monoclinic AgAlTiS4 (C2)
functional: r2SCAN
E_form: -1.05 eV/atom

rhombohedral Pt2NiGe3 (R3m)
functional: r2SCAN
E_form: -0.24 eV/atom

rhombohedral NaZnF3 (sodium zinc fluoride) (R3c)
functional: PET-MAD-S 1.6 (machine-learned potential)
E_form: -2.78 eV/atom
experiment: NaZnF3 (Pnma): formation enthalpy = -1341 kJ/mol, or -2.779 eV/atom (powder, 298 K, quantitative DTA of the reaction NaF + ZnF2)

CsKO8BrCl (R3m)
functional: vdW-DF
E_form: -0.54 eV/atom